DFT results

S4Se4Sn3Ta (P2/m, monoclinic), iodine substitutional on selenium (next to 3 Sn), site fraction 1/8
functional: GAM
DOS near EF (about ±0.4 eV): 0.275 states/eV per atom

(010)-oriented BeS3Zn2 surface (Imm2, orthorhombic), 16.5 Å slab
functional: LDA
remark: doubtful: it includes the strain energy of another functional's geometry
specific surface energy: 0.7 J/m2

AlLaLi2O4 (I-42m, tetragonal), zinc substitutional on lithium, site fraction 1/8
functional: SevenNet-l3i5 (machine-learned potential)
substitutional energy: 3.6 eV

WAl12 (Im-3), Ti substituting for Al, 4.17% Ti
functional: r2SCAN-L
DOS near EF (about ±0.4 eV): 0.394 states/eV per atom

(100)-oriented AgPd2Sc2 surface (P4/mbm, tetragonal), 7.3 Å slab
functional: HSE06
calculated energy gap: 0.0 eV

MoS3SeV (Cm, monoclinic), 2D slab, 1L nanosheet
functional: HSEsol
remark: doubtful
electron work function: 6.1 eV

GeNb3Si2V3 (P-62m, hexagonal)
functional: PBEsol
DOS near EF (about ±0.4 eV): 0.800 states/eV per atom
spin polarisation near the Fermi level: -11.01 %
largest on-site spin moment: 0.804 μB

C2Mo3N2Ti (P3m1, trigonal), silicon substitutional on carbon (next to 3 Mo and 3 Ti), site fraction 1/8
functional: PET-OMat-S (machine-learned potential)
substitutional energy: 2.3 eV

AgKMgSe2 (C2/m, monoclinic), calcium substitutional on magnesium, site fraction 1/6
functional: r2SCAN
calculated widest band gap in the vicinity of the Fermi level: 2.344 eV
calculated gap between the highest occupied and lowest unoccupied levels: 2.344 eV

Sr4Au2N (I4/mmm), (100) surface, 7.6 Å film
functional: HISS
calculated energy gap: 0.0 eV

Ga3AlP4 (C2221)
functional: HSE06
calculated widest band gap in the vicinity of the Fermi level: 2.284 eV
calculated gap between the highest occupied and lowest unoccupied levels: 2.284 eV

AgPd5Si (P4/mmm, tetragonal), magnesium substitutional on silver, site fraction 1/4
functional: MS1
DOS near EF (about ±0.4 eV): 0.591 states/eV per atom

(110)-oriented FeRuScZr surface (F-43m, cubic), 4.5 Å slab
functional: r2SCAN
electron work function: 3.6 eV

Tl3AsSe3 (R3m), neutral Tl vacancy, 28-atom cell, from the pure elements
functional: PBEsol
defect formation enthalpy ΔHf: 1.2 eV

CuLaO2 (P63/mmc, hexagonal)
functional: DD-RSH-CAM
calculated widest band gap in the vicinity of the Fermi level: 4.741 eV
calculated gap between the highest occupied and lowest unoccupied levels: 4.741 eV

Cr7Ge2MnSi2W4 (Fmm2, orthorhombic)
functional: MACE-MPA-0 (machine-learned potential)
formation energy: 0.0 eV atom⁻¹

AuNi2Zn (P4/mmm, tetragonal)
functional: PBEsol
DOS near EF (about ±0.4 eV): 1.015 states/eV per atom
spin polarisation near the Fermi level: -27.38 %
largest on-site spin moment: 0.263 μB

yttrium pentaphosphide (P21/m, monoclinic), calcium substitutional on yttrium, site fraction 1/6
functional: HSE06
calculated widest band gap in the vicinity of the Fermi level: 0.483 eV
calculated gap between the highest occupied and lowest unoccupied levels: 0.000 eV

calcium monophosphide (P-62m, hexagonal), lead substitutional on phosphorus (site 1 of 2), site fraction 1/18
functional: PBEsol
substitutional energy: 2.5 eV

AsIn4NP2 (Pm, monoclinic), selenium substitutional on arsenic, site fraction 1/4
functional: PBEsol
substitutional energy: -1.0 eV

MoNi2 (I4/mmm, tetragonal)
functional: PBEsol
stiffness matrix element C13: 195.9 GPa
stiffness matrix element C33: 333.9 GPa
stiffness matrix element C44: 156.9 GPa
ν_VRH: 0.310
longitudinal acoustic velocity (polycrystalline average): 6.286 km/s
transverse elastic wave velocity in the polycrystal: 3.296 km/s

BaRhAl6 (P4/mmm), Ga substituting for Al (next to 5 Al), 1 in 24
functional: PBEsol
substitutional energy: -0.5 eV

(110)-oriented In5La4Y surface (P4/mmm, tetragonal), 5.4 Å slab
functional: HSE06
DOS near EF (about ±0.2 eV): 0.645 states/eV per atom

wolframite-type scandium tantalate (P2/c, monoclinic), molybdenum substitutional on tantalum, site fraction 1/4
functional: HSE06
calculated gap between the highest occupied and lowest unoccupied levels: 2.134 eV
total magnetic moment per cell: 1 μB
largest on-site spin moment: 0.461 μB

Au2Bi4Rh (C2/m, monoclinic), neutral gold monovacancy (next to 6 Bi and 2 Rh), relative to the pure elements, supercell of 28 atoms
functional: HSE06
remark: doubtful: it includes the strain energy of another functional's geometry
defect formation enthalpy ΔHf: 0.6 eV

SrTa2O6 (P4/mmm), Hf substituting for Ta, 1 in 8
functional: r2SCAN
calculated widest band gap in the vicinity of the Fermi level: 2.769 eV
calculated gap between the highest occupied and lowest unoccupied levels: 0.000 eV
experiment: undoped SrTa2O6 (Pnma): band gap = 4.4 eV (powder, diffuse-reflection absorption spectroscopy)

Ca5Ge3O11 (P-1, triclinic), gallium substitutional on germanium (site 2 of 3), site fraction 1/6
functional: DD-r2SCANH
calculated gap between the highest occupied and lowest unoccupied levels: 4.364 eV
total magnetic moment per cell: 1 μB
largest on-site spin moment: 0.814 μB

(110)-oriented GeN2Sr2 surface (Cmce, orthorhombic), 9.7 Å slab
functional: N12-SX
EA: 1.7 eV

AgCu6 (I4/mmm, tetragonal), platinum substitutional on silver, site fraction 1/5
functional: PBEsol
substitutional energy: -0.6 eV

tetragonal SiS2 (I-42d), Ru substituting for Si, 1 in 8
functional: WC
calculated widest band gap in the vicinity of the Fermi level: 1.080 eV
calculated gap between the highest occupied and lowest unoccupied levels: 0.394 eV

Mo7Ta (P4/mmm, tetragonal), neutral molybdenum monovacancy (site 3 of 4), 32-atom host supercell
functional: PBEsol
DOS near EF (about ±0.4 eV): 0.631 states/eV per atom

Ba4AsBr5 (Immm), (100) surface, 9.7 Å film
functional: PBEsol
IP: 3.2 eV